Computed values

[r²SCAN] Co2VGa (Fm-3m): max. atomic moment = 1.12 μ_B, spontaneous magnetization = 0.50 T, abs(P(EF)) = 100 %, ferromagnetic stabilization energy relative to the lowest competing magnetic order = 102 meV per magnetic atom [measured: saturation moment per atom = 0.48 μB]